Computed values

Q: What does HSEsol give for yttrium iron garnet (Y₃Fe₅O₁₂)?
A: The calculated direct gap Eg^dir is 3.19 eV.
Measurements on it find a band gap of 3.0 eV.

Task: estimate the G₀W₀@PBE result for SrHI3O9 in P21/c (on the r2SCAN structure).
Answer: calculated direct gap Eg^dir 5.12 eV

Q: What does rev-vdW-DF2 give for IrS2 in Pnma?
A: The calculated direct gap Eg^dir is 0.59 eV.
In experiments on IrS2 (Pnma), the optical gap is 0.9 eV (300 K, direct).

Q: What does PBE0 give for monoclinic dithallium tritelluride in Cc, monoclinic (structure from r2SCAN with the rVV10 vdW correction)?
A: The calculated direct gap Eg^dir is 1.76 eV.
Experimentally, Tl2Te3 (C2/c) has a band gap of 0.7 eV.

Task: estimate the PBE0 result for half-Heusler LaPdBi.
Answer: calculated direct gap Eg^dir 1.45 eV

Q: What does HSEsol give for cubic Hf3N4 in I-43d?
A: The calculated direct gap Eg^dir is 1.90 eV.
Measurements on Hf3N4 (I-43d) find a band gap of 1.8 eV (cubic (c-Hf3N4)).

Task: estimate the hybrid DFT (HSE06) result for sellaite (magnesium difluoride).
Answer: calculated direct gap Eg^dir 9.36 eV
When MgF2 (P42/mnm) is measured, the band gap is 12.0 eV.

Q: What does r2SCAN0 give for Li2MoO3(TeO3) in P21/c?
A: The calculated direct gap Eg^dir is 5.45 eV.

Q: What does r2SCAN+D3 give for NdFeO3 in Pnma (remark: 4f levels left out)?
A: The calculated direct gap Eg^dir is 1.68 eV.
When NdFeO3 (Pnma) is measured, the optical gap is 2.06 eV (orthorhombic).

Q: What does LC-ωPBE give for monoclinic disodium trititanate in P2₁/m, monoclinic (r2SCAN-optimized structure)?
A: The calculated direct gap Eg^dir is 10.32 eV.
When Na2Ti3O7 (P21/m) is measured, the optical gap is 3.7 eV (pristine, undoped, UV-vis diffuse reflectance).

Q: What does r2SCAN0 give for Magnéli phase tetratitanium heptaoxide (r2SCAN+U relaxed structure)?
A: The calculated direct gap Eg^dir is 2.32 eV.

Task: estimate the r2SCAN0 result for orthorhombic RuGa₂ in Fddd, orthorhombic.
Answer: calculated direct gap Eg^dir 2.34 eV

Task: estimate the PBE0 result for orthorhombic Ba₂YGaTe₅ in Cmc2₁, orthorhombic.
Answer: calculated direct gap Eg^dir 1.78 eV
In the lab, it shows a band gap of 1.08 eV (powder, diffuse reflectance).

Q: What does r2SCAN0 give for CsErZnSe3 in Cmcm (remark: 4f levels left out)?
A: The calculated direct gap Eg^dir is 4.13 eV.
In the lab, it shows an optical gap of 2.56 eV (for the face normal to the 10.9 Å axis, at an unstated temperature, by optical absorption, on a single crystal).

Task: estimate the LC-ωPBE result for monoclinic cadmium tetraphosphide in P2₁/c, monoclinic (r2SCAN-optimized structure).
Answer: calculated direct gap Eg^dir 5.43 eV
As measured, CdP4 (P21/c) has a band gap of 0.91 eV.

Q: What does SCAN give for magnesia?
A: The calculated direct gap Eg^dir is 5.76 eV.
Experiment gives it a band gap of 7.6 eV.